Simulation summary

formula & symmetry & case & functional & remark & result & experiment \\
\hline
yttrium orthoaluminate & P3m1, trigonal & (0001) plane strained biaxially by -1% & MACE-MPA-0 (machine-learned potential) & - & elastic strain energy 2.848 meV atom⁻¹; half-trace of the in-plane stress tensor (compression negative) -3.537 GPa & - \\
Zn3Y2Mn & P4/mmm, tetragonal & - & OFR2 & - & electronic DOS in a window of about ±0.4 eV centered on the Fermi energy 0.714 states/eV per atom; spin polarization near EF -19.67 %; maximum local spin moment 3.681 Bohr magnetons & - \\
Cu2Si & Immm, orthorhombic & - & vdW-DF2 & doubtful: it relaxed to a cell whose proportions differ from the given one's by over 8% & softest optical mode frequency at q = 0 (negative if unstable) -43.40 cm^-1 & - \\
In5AlAs6 & P3m1, trigonal & -1.5% strain applied along the [1-100] axis & r2SCAN meta-GGA & without LO-TO splitting & highest-frequency Γ mode without LO–TO splitting 357 cm^-1 & - \\
molybdenum disulfide & P4_2/mnm, tetragonal & - & r2SCAN meta-GGA & without LO-TO splitting & highest-frequency Γ mode without LO–TO splitting 468 cm^-1 & MoS2 (P63/mmc): highest zone-centre phonon = 470 cm⁻¹ (300 K, infrared reflectivity) \\
Ti4Mo & I4/m & - & HSE06 hybrid DFT & doubtful: it includes the strain energy of another functional's geometry & heat of formation 0.00 eV atom⁻¹ & - \\
Zr4Ta4HgAu3 & I4mm & - & SOGGA & - & atomic volume 18.8 A^3/atom & - \\
CuGa4AlTe8 & P-42m, tetragonal & - & HSE06 hybrid DFT & - & calculated direct band gap 1.072 eV & - \\